Computed values

rock-salt scandium nitride in Fm$\bar{3}$m, cubic was studied in revPBE, where its calculated ε(lowest unoccupied) − ε(highest occupied) equals 0.027 eV.
Within HSE06, an As$_{\mathrm{Bi}}^{0}$ center in InGaAsBi in R3m, rhombohedral (28-site supercell) is found to have a calculated ε(lowest unoccupied) − ε(highest occupied) of 0.000 eV.
The (101) surface of La2BiO2 in I4/mmm (7.7 Å film) was studied in r2SCAN (remark: doubtful: it includes the strain energy of another functional's geometry), where its γ$_{surf}$ equals 0.87 J m⁻².
A V$_{\mathrm{Nb}}^{0}$ center in hafnium titanium niobium nitride HfTi$_{2}$NbN$_{4}$ in Pmm2, orthorhombic (32-site supercell) was studied in PBE, where its average displacement of first-nearest-neighbor atoms away from the defect site equals 0.016 Å and its maximum atomic displacement in the host lattice equals 0.100 Å.
wurtzite aluminum phosphide (10$\bar{1}$0) (10.0 Å thick film) was studied in LAK, where its electron affinity equals 3.67 eV.
tetragonal rutile vanadium dioxide was studied in PBEsol, where its magnetic moment per atom equals 0.33 μ_B/atom.
Within PBE, VNbCN in P3m1, trigonal is found to have an enthalpy of formation of -0.64 eV per atom.
ordered Zn$_{0.5}$Hg$_{0.5}$S$_{0.5}$Te$_{0.375}$Se$_{0.125}$ in P3m1, trigonal was studied in PBE, where its ρ$_{calc}$ equals 6.256 g/cm3, its nearest-neighbor distance averaged over all atoms equals 2.481 Å, its unit-cell edge length a equals 8.533 Å, its length of lattice vector c equals 6.961 Å, its avg. distance from Se to its 4 NNs equals 2.568 Å and its avg. distance from Te to its 4 NNs equals 2.704 Å.
The (110) surface of Heusler ScCu2In in Fm-3m (4.5 Å film) was studied in PBEsol, where its nearest-neighbor distance averaged over all atoms equals 2.658 Å, its distance between the top and bottom atomic planes of the slab equals 2.285 Å and its shortest interatomic distance d$_{min}$ equals 2.635 Å.
Within MS2, a V$_{\mathrm{Si}}^{0}$ center (site 3 of 5) in GeSi$_{5}$C$_{6}$ in P3m1, trigonal (48-atom cell, chemical potentials of the pure elements) (remark: doubtful: it includes the strain energy of another functional's geometry) is found to have a formation energy E$_{f}$ of 6.86 eV.
A V$_{\mathrm{Sn}}^{0}$ center (next to 1 Ge and 3 Si) in ordered Sn$_{0.5}$Ge$_{0.25}$Si$_{0.25}$ in P3m1, trigonal (32-atom cell, chemical potentials of the pure elements) was studied in PET-OMAD-S (machine-learned potential), where its formation energy E$_{f}$ equals 2.97 eV.
SrSiN2 in Cmce was studied in PBE (remark: doubtful: it includes the strain energy of another functional's geometry), where its enthalpy of formation equals -1.18 eV per atom.
Within PBE, a neutral Si vacancy in SnGeSi2O8 in Cmmm (24-atom cell) is found to have an average displacement of first-nearest-neighbor atoms away from the defect site of 0.164 Å and a maximum atomic displacement in the host lattice of 0.298 Å.
Within PBE, Si$_{3}$CGe$_{2}$ (100) in I$\bar{4}$m2, tetragonal (5.4 Å thick film) (remark: doubtful: the cell's symmetry or starting geometry may have kept it from a lower structure) is found to have a work function of 5.09 eV.
Within CHGNet 0.3.0 (machine-learned potential), TaTe4 in P4/mcc (remark: doubtful: it relaxed to a cell whose proportions differ from the given one's by over 8%) is found to have a V/N of 29.9 Å³/atom. Measurements on TaTe4 (P4cc) find a volume of 28.89 Å³/atom (diffraction).
S substituting for Br in RbSn2AsBr2 in P-6m2 (1 in 8) was studied in r2SCAN (remark: doubtful), where its substitution energy equals 0.83 eV.